{"compound": "monoclinic CdHg2In3Sb3Te3", "space_group": "Cm, no. 8", "method": "HSE06 hybrid DFT", "calculated minimum vertical band gap [eV]": 0.379, "hole conductivity effective mass (directional harmonic mean) [m₀]": 0.068}
{"compound": "CdZnGeSe4", "space_group": "I-4", "system": "-2.4% uniaxial strain along [100]", "method": "HSE06 hybrid DFT", "calculated minimum vertical band gap [eV]": 1.824}
{"compound": "tetragonal zircon BiVO4", "space_group": "I41/amd, no. 141", "system": "+1.6% biaxial strain in the (001) plane", "method": "WC", "calculated minimum vertical band gap [eV]": 2.649}
{"compound": "tetragonal BeMg4Se5", "space_group": "I-4, no. 82", "method": "r2SCAN meta-GGA", "calculated minimum vertical band gap [eV]": 3.457}
{"compound": "monoclinic NaAsS2", "space_group": "C2/c, no. 15", "method": "HSE06 hybrid DFT", "calculated minimum vertical band gap [eV]": 1.939, "observed": "NaAsS2 (P21/c): band gap 2.23 eV"}
{"compound": "monoclinic GeIBr2", "space_group": "C2/m, no. 12", "system": "at 6 GPa", "method": "RS-DDH", "calculated minimum vertical band gap [eV]": 3.347}
{"compound": "monoclinic Na5H4F", "space_group": "C2/m, no. 12", "method": "HSE06 hybrid DFT", "calculated minimum vertical band gap [eV]": 5.636, "hole conductivity effective mass (directional harmonic mean) [m₀]": 1.583}
{"compound": "monoclinic CaMg5Se6", "space_group": "C2/m, no. 12", "system": "at 8 GPa", "method": "r2SCAN meta-GGA", "calculated minimum vertical band gap [eV]": 3.489}
{"compound": "trigonal SrAs2O6", "space_group": "P-31m, no. 162", "system": "on the lattice of HgAs2O6", "method": "HSE06@PBE", "calculated minimum vertical band gap [eV]": 5.690}
{"compound": "SrAg4P2", "space_group": "R-3m", "method": "HISS", "remark": "doubtful", "calculated minimum vertical band gap [eV]": 0.206}
{"compound": "alpha-V2O5", "space_group": "Pmmn", "system": "+4.5% uniaxial strain along [010], other dimensions held", "method": "evGW0@r2SCAN", "calculated minimum vertical band gap [eV]": 4.337, "observed": "unstrained V2O5 (Pmmn): smallest direct gap 2.3 eV (powder, diffuse reflectance)"}
{"compound": "monoclinic MgCu2SiSe3Te", "space_group": "Cm, no. 8", "method": "HSEsol+SOC", "calculated minimum vertical band gap [eV]": 1.742}
{"compound": "SrGa2O4", "space_group": "P21/m", "system": "on the lattice of SrIn2O4", "method": "GGA-PBEsol", "calculated minimum vertical band gap [eV]": 2.156}
{"compound": "monoclinic Cu2GeO3", "space_group": "Cc, no. 9", "method": "HSE06 hybrid DFT", "calculated minimum vertical band gap [eV]": 1.702}
{"compound": "monoclinic Rb2AuAgS2", "space_group": "C2/m, no. 12", "method": "PBE0", "calculated minimum vertical band gap [eV]": 3.238}
{"compound": "monoclinic ordered W0.5Mo0.5Se2", "space_group": "Cm, no. 8", "system": "at 2 GPa", "method": "HSE06+D3", "calculated minimum vertical band gap [eV]": 1.799, "observed": "W0.5Mo0.5Se2 (alloy, P63/mmc) at ambient pressure: smallest direct gap 1.6 eV (80 K, reflectance)"}